Calculated properties

## Al3Se2S (space group C2/m, no. 12), C2/m ordered phase
DFT-HSE06 results
remark: doubtful: it includes the strain energy of another functional's geometry
heat of formation: -0.5 eV atom⁻¹

## NbSn2S5Se (space group P3m1, no. 156), uniaxially strained by -2.25% along [11-20], zero transverse strain
DFT (LDA) results
density of states within about 0.2 eV of the Fermi energy: 0.267 states/eV per atom

## Mg2ZrRu4Ge (space group P4/mmm)
DFT-PBEsol results
cell volume per atom: 15 Å³/atom

## BaBiSe2F (space group P4/nmm, no. 129), uniaxially strained by +1.5% along [110], zero transverse strain
GLLB-SC results
CBM effective mass: 0.18 m0

## Mg3Cd3S4Se2 (space group P3m1, no. 156), biaxially strained by -1.5% in the (0001) plane
M08-HX results
calculated smallest valence-to-conduction band gap at the same k-point: 4.478 eV

## Zr2TiPt4Si4 (space group Immm, no. 71), +2.4% [010] uniaxial strain
MACE-MPA-0 (machine-learned potential) results
cell volume per atom: 16 Å³/atom

## L10 PtFe (space group P4/mmm, no. 123)
DFT-PBEsol results
remark: not the ground state
density of states within about 0.4 eV of the Fermi energy: 1.184 states/eV per atom
maximum spin magnetic moment on a single atom: 2.817 μ_B
MAE per atom (> 0 for easy axis): -1.562 meV atom⁻¹
MAE density (easy axis if positive): -18.80 MJ/m³
orbital moment of the most magnetic element: 0.072 μ_B
observed: ordered moment 2.8 μB (for Fe, by neutron diffraction, on a bulk sample); PtFe (L1_0, P4/mmm): magnetic anisotropy constant 7 MJ/m³ (uniaxial)

## CeAu2Ga2 (space group I4/mmm, no. 139)
DFT-PBEsol results
theoretical density: 11.39 g/cm³
mean distance to the closest neighbouring atom: 2.658 Å
lattice constant a: 4.404 Å
lattice constant c: 10.13 Å
Ga-site bond length averaged over the 5 nearest neighbours: 2.539 Å

## Hf2Pt3 (space group Cmcm)
SOGGA results
cell volume per atom: 17 Å³/atom

## V2Cr2Al5 (space group Immm, no. 71), (001) plane strained biaxially by +2%, remaining dimensions unchanged
DFT (LDA) results
remark: doubtful
net spin moment: 0.2 μB/atom

## CsNbCl6 (space group F-43m, no. 216)
WC results
remark: doubtful
hole conductivity effective mass (directional harmonic mean): 3.024 m0

## Pb2SnHgTe4 (space group R-3m, no. 166)
SCAN results
calculated energy band gap: 0.0 eV